Within r2SCAN+rVV10, Ba3InN in #12 is found to have a formation energy of -0.63 eV per atom. cubic pyrochlore scandium digermanate was studied in r2SCAN+rVV10, where its shear modulus equals 139 GPa and its Young's modulus equals 350 GPa. Ag2PbGeS4 in #40 was studied in r²SCAN, where its energy of the cheapest swap of two unlike atoms equals 0.66 eV. a (10-1)-oriented Ca2Cd2P3 surface in #12 was studied in r²SCAN, where its surface energy equals 0.60 J/m². Within r2SCAN+rVV10, Zn32CTe24Se8 in Cmm2 (no spin) is found to have a theoretical band gap of 0.21 eV. Interstitial Al in Zr3SiO8 in I-42m was studied in r²SCAN (remark: may include the filling of a band), where its binding energy of one added Al atom equals -4.50 eV and its voltage for one added Al atom equals -1.50 V. Within r²SCAN, Y3Pt4Ge6 in P21/m is found to have a formation energy of -0.94 eV per atom. Within HSE06, Sr2Si5N8 in Cc is found to have a theoretical least direct gap of 4.85 eV and a theoretical band gap with spin-orbit coupling of 4.55 eV. As measured, Sr2Si5N8 (Pmn21) has an optical gap of 4.4 eV (approximate, reflection spectrum). Within HSE06, keatite (SiO2) in P43212 is found to have a theoretical least direct gap of 7.66 eV. In experiments on SiO2 (P42/mnm), the optical gap is 8.75 eV (single crystal, 290 K, optical absorption threshold). Within HSE06, CuIn3P2Te2 in #115 is found to have a theoretical least direct gap of 0.81 eV. Na3AgO2 in Ibam was studied in HSE06, where its volume equals 14.6 Å³ per atom. In the lab, it shows a volume of 14.68 Å³/atom (diffraction). Mg2IrAl3 in #194 was studied in r²SCAN, where its net magnetic moment equals 0.00 μB per atom. Within r2SCAN+U, Sr2MnNbO6 in I4/m is found to have a net magnetic moment of 0.00 μB per atom. Rb2CeTe3O12 in #166 was studied in r²SCAN, where its shear modulus equals 62 GPa and its Young's modulus equals 152 GPa. The (100) surface of Y2Zr3Si4 in P21/c was studied in r2SCAN+rVV10, where its surface energy equals 1.70 J/m². a (001)-oriented nickel(III) oxide hydroxide surface in #8 was studied in r2SCAN+U+rVV10 (remark: may be polar), where its surface energy equals 0.66 J/m². A neutral vacancy on the silver sublattice in Y2AgS in #63 was studied in r²SCAN, where its change of the net moment by a vacancy equals 0.00 μB. Within r²SCAN, Sc2Zn3Si in Pmc21 is found to have a net magnetic moment of 0.00 μB per atom. LiEr3Ir2 in #123 was studied in PBEsol (remark: 4f moments left out), where its net magnetic moment equals 0.00 μB per atom. Within r²SCAN, the (11-28) surface of LuNiP in P63/mmc (no spin) is found to have a work function of 3.72 eV. Within r2SCAN+rVV10, C4H10N2S in P21/c is found to have a net magnetic moment of 0.00 μB per atom. Fe4Co in I4/mmm was studied in OFR2, where its net magnetic moment equals 2.32 μB per atom. Nb2Al in P42/mnm was studied in r2SCAN+rVV10, where its formation energy equals -0.34 eV per atom. CaGe in #63 was studied in r²SCAN, where its mean surface energy of the equilibrium shape equals 0.63 J/m², its share of the equilibrium shape on its main form of face equals 61 %, its flatness of the equilibrium shape equals 1.13, its elongation of the equilibrium shape equals 1.17, its sphericity of the equilibrium shape equals 0.87 and its formation energy of a 5 nm particle equals -0.623 eV per atom. Within r²SCAN, Ca3Al2TiSi3O13F2 in #2 is found to have a net magnetic moment of 0.00 μB per atom. Within r²SCAN, CsCl-type ScAu is found to have a density of 10.37 g/cm³, an energy above competing phases of -51 meV/atom, a cohesive energy of 4.58 eV/atom and a states at Fermi level of 0.59 per eV per atom. Within HSE06, Ba3Al2N4 in Pnna is found to have a theoretical band gap of 2.63 eV. cubic barium metastannate was studied in TASK, where its theoretical excess of the least direct gap over the band gap in TASK equals 0.51 eV. Within r2SCAN+rVV10, against HSE06's band edges, interstitial aluminum in CuGa3As2Te2 in #115 is found to have a defect's deepest level, from the nearer band edge of 0.34 eV. Hf5MnRu4 in #123 was studied in r²SCAN, where its formation energy equals -0.69 eV per atom. Ca7Ag16InTe16 in #164 was studied in HSEsol, where its theoretical band gap equals 0.00 eV. Within r²SCAN, a (112)-oriented MgPd2Au surface in #139 is found to have a surface energy of 1.43 J/m².